Simulation summary

When the cesium vanadium fluoride Cs2VF6 (P-3m1) is calculated with HSE, the calculated band gap is 3.34 eV.
When HgAgAsS3 (Cc) is calculated with HSE, the calculated band gap is 2.02 eV. Measurements on it find a band gap of 1.9 eV (powder).
When KHg2InO4 (P2/m) is calculated with HSE, the calculated band gap is 2.48 eV.
We ran HSE on Sr2TeOF6 (Cc) and found that its calculated band gap is 5.85 eV.
We ran HSE on the cesium gold arsenide Cs2AuAs (P3121) and found that its calculated band gap is 1.44 eV.
We ran an optimally tuned hybrid with spin-orbit coupling on Bi4Ge3O12 (I-43d) and found that its calculated band gap is 5.24 eV. Experiment gives it a band gap of 4.1 eV (eulytite, 298 K, approximate value).
We ran DD-r²SCANH with spin-orbit coupling on LuLiSi2O6 (C2/c) and found that its calculated band gap is 9.13 eV.
We ran r²SCAN+U+rVV10 on the lithium iron molybdenum chloride LiFeMo3Cl12 (P312) and found that its calculated band gap is 2.95 eV.